Computed values

Within r2SCAN, ordered Ag₂AuTa₀.₅Nb₀.₅Se₂S₂ in Pmm2, no. 25 is found to have a volume per atom of 28 Å³ per atom.
YMnIr2Al in I-4m2 was studied in PBEsol (remark: not the ground state), where its volume per atom equals 17 Å³ per atom.
CoMn in Pm3̄m, no. 221 was studied in HSE06 (remark: doubtful), where its volume per atom equals 14 Å³ per atom.
Within PBEsol, Pb2SnS3 in P-3m1 is found to have a volume per atom of 25 Å³ per atom.
Ba2Bi2O2Se3 in C2/m was studied in PBEsol, where its volume per atom equals 26 Å³ per atom. Experimentally, Ba2Bi2O2Se3 (P21/c) has a volume of 26.45 Å³/atom (295 K, diffraction).
LaCuSnS₃ in P2₁/m, no. 11 (+1% biaxial strain in the (001) plane) was studied in CHGNet 0.3.0 (machine-learned potential), where its volume per atom equals 25 Å³ per atom.
InGaZnO₄ in R3m, no. 160 (at 5 GPa) was studied in r2SCAN, where its volume per atom equals 11 Å³ per atom.
Within rigid-ion Morse (force field), CaSc₂ZrO₆ in R3, no. 146 (at 2.5 GPa) is found to have a volume per atom of 12 Å³ per atom.
Within vdW-DF-cx, AlSiCN in P3m1, no. 156 (-2.4% biaxial strain in the (0001) plane) is found to have a volume per atom of 10 Å³ per atom.
Within LDA, SrSiAs₂ in I4̄2d, no. 122 is found to have a volume per atom of 24 Å³ per atom.
Ba₂PdGe in R3m, no. 160 was studied in PBEsol, where its volume per atom equals 37 Å³ per atom.
Ru₂Cu in I4/mmm, no. 139 was studied in r²SCAN+SOC, where its volume per atom equals 13 Å³ per atom.
ZnGa₂SnN₄ in I4̄, no. 82 was studied in r2SCAN, where its volume per atom equals 12 Å³ per atom.
LaHfCu₂ in P4/mmm, no. 123 was studied in HSE06, where its volume per atom equals 21 Å³ per atom.
ZrSn₃TeSe₇ in Pm, no. 6 was studied in r²SCAN+rVV10, where its volume per atom equals 27 Å³ per atom.
Within HSE06, CaZrF6 in C2/m is found to have a volume per atom of 20 Å³ per atom.